compound; space group; case; method; remark; result; experiment
Sc3InO; No. 221; -; r2SCAN-L; -; atomic volume 17 Å3/atom; -
ordered Cd0.5Hg0.5Se; No. 156; -; optB88-vdW; -; softest optical mode frequency at q = 0 (negative if unstable) 20.08 cm^-1; -
WPtS3Se; No. 8; -; r2SCAN+rVV10; -; "crystal density 7.722 g cm⁻³; average nearest-neighbor distance 2.379 angstrom; lattice parameter a 12.98 angstrom; b-axis lattice constant 3.377 angstrom; c-axis length 6.042 angstrom; angle β between the conventional lattice vectors a and c 115.8 degrees"; -
ZrSc3Mo6Cr2; No. 160; -; HSE06; -; near-Fermi-level density of states (DOS, window half-width ≈ 0.4 eV) 0.782 states/eV per atom; -
Ba2YAlO5; No. 74; -; SCAN0; -; calculated band gap E_g 5.5 eV; -
Ca4BiTe2Br; No. 139; P = 2 GPa; LDA; -; atomic volume 28 Å3/atom; -
InSbGeTe4; R3m; +2% biaxial strain in the (0001) plane; SCAN; -; calculated band gap E_g 0.2 eV; -
TaIr2Ga; No. 123; -; PET-OMat-S (machine-learned potential); -; atomic volume 15 Å3/atom; -
BaEuIr2Ge6; No. 38; -; r2SCAN; -; "near-Fermi-level density of states (DOS, window half-width ≈ 0.2 eV) 0.537 states/eV per atom; spin polarisation in the vicinity of the Fermi level 35.00 %; Voigt–Reuss–Hill shear modulus 48.33 GPa; Young's modulus (Voigt–Reuss–Hill average) 124.0 GPa; maximum atom-resolved spin moment 6.801 μB; Poisson's ratio (Hill) 0.283"; -
Zn4SnS5; I4/mmm; -; PET-OMAD-S (machine-learned potential); -; softest optical mode frequency at q = 0 (negative if unstable) -56.64 cm^-1; -
BaGaAlSe4; P4/nbm; +1.5% biaxial strain in the (001) plane, other dimensions held; r2SCAN+D3(BJ)-ATM+SOC; -; calculated band gap E_g 2.3 eV; -
Lu2Ti2O7; No. 12; -3% uniaxial deformation along [001]; PET-OMat-S (machine-learned potential); -; softest optical mode frequency at q = 0 (negative if unstable) 102.2 cm^-1; -
Mg3Mn3Se4Te2; No. 156; +3% (0001) biaxial strain, out-of-plane dimension fixed; HSE06; not the ground state; "average nearest-neighbor distance 2.641 angstrom; shortest Se–neighbor distance in the first coordination shell 2.589 angstrom; maximum first-shell bond length around selenium 2.679 angstrom"; -
TiSb2Rh9; No. 164; -; GAM; -; atomic volume 15 Å3/atom; -
Ti2V3Fe; No. 166; -; r2SCAN; -; near-Fermi-level density of states (DOS, window half-width ≈ 0.2 eV) 0.869 states/eV per atom; -
Sb2O2Se; I4/mmm; -; HSE06; -; softest optical mode frequency at q = 0 (negative if unstable) -110.1 cm^-1; -
B2 IrAl; No. 221; (110) in-plane biaxial strain of +1.5%; HSE06; -; calculated band gap E_g 0.0 eV; -
NbCo5; No. 189; keeping the MnCo5 lattice; PET-OMat-S (machine-learned potential); without LO-TO splitting; highest optical phonon frequency at Γ 315 cm^-1; -
PN2F5; No. 1; P = 1.5 GPa; r2SCAN+D3(BJ); -; softest optical mode frequency at q = 0 (negative if unstable) 46.85 cm^-1; -
LaMo2C2; No. 139; -; PBEsol+DMFT; -; calculated band gap E_g 0.0 eV; -
MgCu2SiSe3Te; Cm; -; N12; -; softest optical mode frequency at q = 0 (negative if unstable) 51.76 cm^-1; -
NaYRuH6; No. 216; -; N12; -; atomic volume 9 Å3/atom; -
CrCl3; No. 167; -; r2SCANh; -; "calculated minimum vertical band gap 2.782 eV; maximum atom-resolved spin moment 2.824 μB"; "CrCl3 (R-3): ordered moment 2.86 μB (single crystal, for Cr, 5.5 K, single-crystal neutron diffraction); CrCl3 (monoclinic layered, C2/m): optical gap 3.1 eV (optical transmission)"
AlB2N2P; No. 119; -; PBEsol; -; compression modulus 217 GPa; -